DFT results

When Ag2Ta4O11 (R-3c) (start: r²SCAN) is calculated with GW (G0W0 from r2SCAN), the computed bandgap is 4.30 eV. When it is measured, the band gap is 3.9 eV (powder).
When MnSnI4 (C2/m) is calculated with r2SCAN+U+rVV10, the K0 is 17 GPa.
When a (111̄) slab of monoclinic CaGa₂O₄ (calcium gallium oxide) (No. 14) is calculated with r2SCAN meta-GGA, the surface energy γ is 1.22 J m⁻².
When rutile SnO₂ is calculated with r2SCAN+U, the average volume per atom is 12.1 Å³/atom. When it is measured, the volume is 11.91 Å³/atom (diffraction).
We ran r2SCAN+rVV10 on tetragonal GaSb (gallium antimonide) (No. 139) and found that its rigidity modulus is 21 GPa and its Young's modulus is 57 GPa. In the lab, GaSb (F-43m) shows a shear modulus of 34 GPa (polycrystal, 298 K). In the lab, GaSb (sphalerite, F-43m) shows a Young's modulus of 76 GPa.
We ran r2SCAN+rVV10 on bixbyite La₂O₃ and found that its crystal density is 5.93 g/cm³, its E_hull (compound itself excluded from the hull) is 23 meV atom⁻¹ and its E_coh is 7.12 eV atom⁻¹. As measured, La2O3 (Ia-3) has a density of 5.898 g/cm³ (cubic). As measured, La2O3 (P-3m1) has a cohesive energy of 7.052 eV per atom (heats of formation).
When monoclinic Mg₃₁Ru₃₂AlP₃₂ (magnesium ruthenium aluminum phosphide) (No. 8) is calculated with r2SCAN meta-GGA, the formation enthalpy is -0.69 eV atom⁻¹.
When Ca2ZnF6 (P-31m) is calculated with r2SCAN+rVV10, the crystal density is 3.57 g/cm³, the E_hull (compound itself excluded from the hull) is 141 meV atom⁻¹ and the E_coh is 4.86 eV atom⁻¹.